First-principles data

Compound & Symmetry & System & experiment & Theory & Remark & Result \\
\hline
InAlN2 & P3m1 & - & Al0.5In0.5N (alloy, wurtzite, P63mc): optical gap = 2.56 eV (film, sputtered on sapphire, degenerate n-type 10^20-10^21 cm-3, Burstein-Moss shifted) & PBEsol & - & theoretical bandgap energy 0.8 eV \\
LiY₃Pd₂Zn₂ & R3̄m & - & - & PBE & - & DOS within ~0.2 eV of E_F 1.049 states/eV per atom \\
Nb₂CN & R3̄m & ε_biax = +3.6% in the (0001) plane & - & LDA & - & strain perpendicular to the (0001) plane -3.231 % \\
Sc₂O₂S & P6₃/mmc & - & - & PBEsol & without LO-TO splitting & highest optical phonon frequency at Γ 605 cm-1 \\
In₃GaTe₄ & I422 & - & - & r2SCAN & - & mean atomic volume 32 Å3/atom \\
ScNbGe₂ & Amm2 & - & - & PET-OMat-S (machine-learned potential) & - & lowest Γ-point phonon frequency excluding acoustic modes (imaginary reported as negative) 51.39 cm-1 \\
Ba2TiVS6 & P-3m1 & - & - & PBEsol & - & E_form -1.6 eV atom⁻¹ \\
BaFe2TiO6 & R3 & +1% uniaxial strain along [0001] & - & r2SCAN & - & mean atomic volume 12 Å3/atom \\
HfTi₃Al₂C₂ & P3m1 & - & - & LDA & doubtful: it includes the strain energy of another functional's geometry & E_form -0.8 eV atom⁻¹ \\
Sc₂InN₃ & P3̄m1 & - & - & PBE & - & cell length a 3.246 angstrom; lattice constant c 15.82 angstrom; density 5.677 g/cc; average distance from each atom to its closest neighbor 2.282 angstrom; minimum first-shell coordination distance d_min of N 2.252 angstrom; d_max from N to its first coordination shell 2.332 angstrom \\
LuYHg₆ & R3̄m & - & - & r2SCAN & doubtful: it includes the strain energy of another functional's geometry & E_form -0.3 eV atom⁻¹ \\
PdBi & P63/mmc & - & - & PBEsol & - & DOS within ~0.2 eV of E_F 0.476 states/eV per atom; mean carrier speed at the Fermi energy 8.364 10⁵ m/s; ħω_p (directional average) 6.966 eV; ħω_p,ab 7.175 eV; bare c-axis plasma frequency ω_p,c 6.527 eV; direction-averaged ρλ 9.904 10⁻¹⁶ Ω m² \\
Mg₃SSeTe & P3m1 & at 1 gigapascals & - & WC & - & CBM effective mass 0.20 m₀ \\
LaAl₃C₃ & P6₃/mmc & - & - & r2SCAN & - & theoretical bandgap energy 0.0 eV \\
WSiC₂ & P3m1 & - & - & PBEsol & - & DOS within ~0.2 eV of E_F 0.390 states/eV per atom \\
PtGeO₂ & P4mm & - & - & rev-vdW-DF2 & doubtful & orientationally averaged effective hole mass (harmonic average) 1.575 m₀ \\
PbTiO₃ & Amm2 & ε_biax = -2% in the (001) plane & unstrained PbTiO3 (P4mm): volume = 12.68 Å³/atom (298 K, diffraction) & PBE & - & mean atomic volume 13 Å3/atom \\
Mg₃ZnSn₂O₈ & R3̄m & under uniaxial strain of -0.8% in the [0001] direction & - & PBEsol & - & cell length a 6.105 angstrom; lattice constant c 14.72 angstrom; density 5.282 g/cc; average distance from each atom to its closest neighbor 2.005 angstrom; minimum first-shell coordination distance d_min of O 1.969 angstrom; d_max from O to its first coordination shell 2.098 angstrom \\
LiPt₂ & Fd3̄m & - & volume = 18.29 Å³/atom (diffraction) & CHGNet 0.3.0 (machine-learned potential) & - & mean atomic volume 17 Å3/atom \\
Mn₂FeSb & F4̄3m & - & - & LDA & - & longitudinal sound velocity v_l (polycrystalline) 5.991 km/s; v_t (polycrystal) 3.023 km/s; Debye temperature derived from elastic moduli 434.6 K \\
WMoO6 & P4cc & - & - & LDA & doubtful & orientationally averaged effective hole mass (harmonic average) 1.790 m₀ \\
face-centered cubic Al & - & input structure in space group I4/mmm & bulk modulus = 70 GPa (typical value) & r2SCAN+rVV10 & - & bulk elastic modulus 94 GPa \\
ScPb₂TaO₆ & Amm2 & ε_biax = +3.6% in the (010) plane & - & SevenNet-l3i5 (machine-learned potential) & - & total energy per atom referenced to zero strain 21.21 meV/atom; mean in-plane normal stress in the tension-positive convention 6.217 GPa \\
GdScO3 & Pnma & - & - & HSEsol & - & theoretical bandgap energy 6.0 eV \\
MgCo₂O₄ & Pmmn & ε_biax = -1.2% in the (100) plane & - & r2SCAN+rVV10 & - & total energy per atom referenced to zero strain 3.363 meV/atom; mean in-plane normal stress in the tension-positive convention -4.857 GPa \\
MnPbS₂ & C2/m & - & - & PBE & - & net magnetic moment μ 0.0 μB per atom \\
Al₂AsSb & P3m1 & under uniaxial strain of +4.5% in the [11̄00] direction & - & PBE & - & theoretical bandgap energy 0.0 eV \\
tetragonal SrHfO3 & I4/mcm & +4.5% biaxial strain in the (001) plane & - & PET-OMat-S (machine-learned potential) & - & total energy per atom referenced to zero strain 48.23 meV/atom; mean in-plane normal stress in the tension-positive convention 11.53 GPa \\
Sc₃InGa₂N₆ & P3m1 & ε_biax = -3.6% in the (0001) plane & - & r2SCANh & - & theoretical bandgap energy 1.8 eV \\
Ti4NbN5 & R-3m & +0.75% uniaxial strain along [11-20] & - & PBE & - & lattice constant c 37.25 angstrom; density 5.968 g/cc; average distance from each atom to its closest neighbor 2.129 angstrom; minimum first-shell coordination distance d_min of Ti 2.113 angstrom; d_max from Ti to its first coordination shell 2.138 angstrom; average transverse strain -0.191 % \\
Mo₂N & I4₁/amd & ε_biax = -3% in the (001) plane & - & PBEsol & - & strain perpendicular to the (001) plane 3.029 % \\
AuCu₅I₆ & P3m1 & ε_biax = +1% in the (112̄0) plane & - & PBEsol & - & total energy per atom referenced to zero strain 1.118 meV/atom; mean in-plane normal stress in the tension-positive convention 0.668 GPa \\